Simulation summary

Q: What does PET-MAD-S 1.6 (machine-learned potential) give for ordered In0.125Al0.875P (R3m, No. 160)?
A: The formation enthalpy is -0.7 eV per atom.

Task: estimate the SevenNet-l3i5 (machine-learned potential) result for MoSTe (R3m, No. 160) (remark: doubtful: it includes the strain energy of another functional's geometry).
Answer: formation enthalpy -0.5 eV per atom

Task: estimate the SevenNet-l3i5 (machine-learned potential) result for Cd2PtZn (P4/mmm, No. 123).
Answer: formation enthalpy -0.2 eV per atom

Task: estimate the GGA-PBE result for Mn3SeO6 (R3) (remark: doubtful: it includes the strain energy of another functional's geometry).
Answer: formation enthalpy -1.3 eV per atom

Q: What does PBE+D3(BJ) give for Ag3CuIn8 (C222, No. 21) (remark: doubtful: it includes the strain energy of another functional's geometry)?
A: The formation enthalpy is 0.0 eV per atom.

Task: estimate the DFT-LDA result for GaIn2N3 (Cc, No. 9) (remark: doubtful: it includes the strain energy of another functional's geometry).
Answer: formation enthalpy -0.3 eV per atom

Task: estimate the r²SCAN result for BaNb3O9Sr2 (P-3m1, No. 164).
Answer: formation enthalpy -3.2 eV per atom

Task: estimate the vdW-DF result for GeBi4Te7 (P-3m1).
Answer: formation enthalpy -0.2 eV per atom
As measured, GeBi4Te7 (P-3m1) has a formation enthalpy of -231.7 kJ/mol (powder, 298 K, EMF of concentration cells).